Simulation summary

DFT-PBEsol predicts that β-SiC has a volume of 10.5 Å³/atom. Measurements on it find a volume of 10.35 Å³/atom (diffraction).
DFT-PBEsol predicts that a sheet of InGaSSe (remark: doubtful) has an E_vac − E_VBM of 5.75 eV.
DFT-PBE gives ordered Sc0.5Al0.5N in P3m1 (on the lattice of GaAlN2) (remark: without LO-TO splitting) a highest-frequency Γ mode without LO–TO splitting of 757 1/cm.
SCAN predicts that Lu2InN3 in Immm has an electron band mass of 0.39 m0.
HSEsol predicts that Na3V6N11 in P4bm (at 10 GPa) has a computed electronic band gap of 0.36 eV.
DFT-PBEsol gives CsTlF3 in Fm-3m (-1.6% biaxial strain in the (110) plane) an energy difference ΔE with respect to the unstrained lattice of 1.747 meV atom⁻¹ and an average in-plane stress (σ_xx + σ_yy)/2 (tensile > 0) of -0.954 GPa.
GFN1-xTB (tight binding) predicts that ordered MoS1.75Se0.25 in P3m1 (at 3 GPa) (remark: doubtful: it relaxed to a cell whose proportions differ from the given one's by over 8%) has a volume of 17.3 Å³/atom.
DFT-PBEsol gives Cd4Mg2SeS5 in P3m1 a reciprocal of the direction-averaged inverse hole effective mass of 0.382 m0, a shear modulus (VRH average) of 17.25 GPa, a Young's modulus E in the Hill approximation of 47.09 GPa, an elastic modulus C11 of 86.72 GPa and an elastic modulus C12 of 46.31 GPa.